DFT results

CdZnSeTe [P3m1], (11-20) surface, 6.4 Å film
functional: revPBE
valence band maximum below the vacuum level: 5.43 eV

SnZrS4, two-dimensional (2D) nanosheet
functional: HSE
valence band maximum below the vacuum level: 7.17 eV

WSSe, neutral point defect S_Se in a sheet, 36-atom supercell
functional: GGA-PBEsol
remark: doubtful
valence band maximum below the vacuum level: 5.82 eV

diarsenic trisulfide (As2S3), two-dimensional (2D) nanosheet
functional: HSE06@PBE
valence band maximum below the vacuum level: 6.19 eV

BiSb3Se2Te4 [Cm], two-dimensional (2D) nanosheet, 2L
functional: HSE
remark: doubtful
valence band maximum below the vacuum level: 5.08 eV

δ-gallium monoselenide [P63mc], two-dimensional (2D) nanosheet, 3L
functional: PBE+D3(BJ)
valence band maximum below the vacuum level: 5.32 eV
lab value: GaSe (P-6m2): ionisation energy 5.4 eV (ultraviolet photoemission in ultrahigh vacuum)

Zn3STe2 [Cm], (010) surface, 6.3 Å film
functional: GGA-PBEsol
valence band maximum below the vacuum level: 5.31 eV

Sb2Se2Te [R3m], two-dimensional (2D) nanosheet, 3L
functional: r2SCAN+D3(BJ)
remark: doubtful
valence band maximum below the vacuum level: 4.30 eV

Sn2CGe [R3m], (11-20) surface, 7.8 Å film
functional: GGA-PBEsol
valence band maximum below the vacuum level: 4.28 eV

rhombohedral antimony(III) selenide, two-dimensional (2D) nanosheet, 3L
functional: HSE06+D3(BJ)
valence band maximum below the vacuum level: 5.24 eV
lab value: Sb2Se3 (orthorhombic, Pbnm setting, Pnma): ionisation energy 5.13 eV ((100) face, XPS valence band edge and secondary electron cut-off)

(11-20) CaAl2Si2 surface [P-3m1], 4.1 Å thin film
functional: GGA-PBEsol
valence band maximum below the vacuum level: 4.41 eV

antimony(III) sulfide (Sb2S3) [Pnma], two-dimensional (2D) nanosheet, 2L
functional: HSE
valence band maximum below the vacuum level: 5.75 eV

ZrSeS, two-dimensional (2D) nanosheet
functional: GGA-PBEsol
remark: doubtful
valence band maximum below the vacuum level: 5.76 eV

(001) gamma-lithium metaaluminate surface, 9.4 Å thin film
functional: GGA-PBE
valence band maximum below the vacuum level: 6.30 eV

(10-10) Mg2ZnO3 surface [P-3m1], 7.8 Å thin film
functional: HSE
valence band maximum below the vacuum level: 4.97 eV

Al4InGaSe6, two-dimensional (2D) nanosheet
functional: HSE03
remark: doubtful
valence band maximum below the vacuum level: 6.34 eV

(100) theta-aluminium oxide surface, 5.8 Å thin film
functional: r²SCAN
valence band maximum below the vacuum level: 7.31 eV

SnGeSeTe [P21/m], sheet, 2 layers
functional: LDA
valence band maximum below the vacuum level: 4.90 eV

WMo2S6 [Cm], sheet, 2 layers
functional: LDA
remark: doubtful
valence band maximum below the vacuum level: 5.57 eV

(110) anatase-type zirconium oxide surface, 4.2 Å thin film
functional: GGA-PBEsol
valence band maximum below the vacuum level: 5.30 eV

alpha-germanium(II) sulfide, two-dimensional (2D) nanosheet, 3L
functional: LDA
valence band maximum below the vacuum level: 5.12 eV
lab value: GeS (orthorhombic (GeS-type, Pnma)): ionisation energy 5.7 eV (photoemission)

Al2PSb [R3m], (11-20) surface, 8.2 Å film
functional: HSE
valence band maximum below the vacuum level: 5.54 eV

In3PAsSb [Imm2], (100) surface, 8.9 Å film
functional: GGA-PBE
valence band maximum below the vacuum level: 4.69 eV

(001) orthorhombic perovskite barium zirconium trisulfide surface, 6.9 Å thin film
functional: HSE06@PBE
valence band maximum below the vacuum level: 6.63 eV